compound & space group & method & remark & net magnetic moment [μB per atom] & measured \\
\hline
epsilon-CoSi & - & HSEsol & - & 0.00 & - \\
TiMn2 & P63/mmc & r2SCAN+rVV10 & in its own antiferromagnetic order & 0.00 & - \\
Mn3Sn & #194 & PBE0 & in its own antiferromagnetic order & 0.00 & - \\
Heusler Ni2TiAl & - & revPBE+D3 & - & 0.00 & - \\
alpha-Fe2SiO4 & - & PBE0 & in its own antiferromagnetic order & 0.00 & - \\
CoP & #62 & LAK & - & 0.17 & - \\
GdPd3 & #221 & PBE0 & - & 1.77 & saturation moment per atom 1.75 μB (cubic AuCu3 type, 1.8 K, isothermal magnetisation) \\
Mn2ZnAs2 & #164 & PBE+D3 & in its own antiferromagnetic order & 0.00 & - \\